DFT results

r²SCAN gives the (100) surface of C15 V₂Ta (No. 227) (terminated by Ta over 2 V and, on the other side, terminated by 2 V over Ta) a mean surface energy of 3.02 J/m² and a mean tensile surface stress averaged over directions of 2.3 N/m.
r²SCAN gives a neutral O vacancy in Sc3MgO (Pm-3m) (O-rich) a unrelaxed formation energy of 7.21 eV and a change of net moment of 0.0 μB.
r²SCAN+U gives Gd2Mo2O7 (I41/a) a net magnetic moment of 1.64 μB per atom. Experimentally, Gd2Mo2O7 (cubic pyrochlore, Fd-3m) has a saturation moment per atom of 1.436 μB (powder, 2.5 K, magnetisation).
r²SCAN predicts that the (101) surface of Ga₃PdEu (No. 63) (terminated by Ga over EuPdGa) has a tensile surface stress averaged over directions of 1.1 N/m.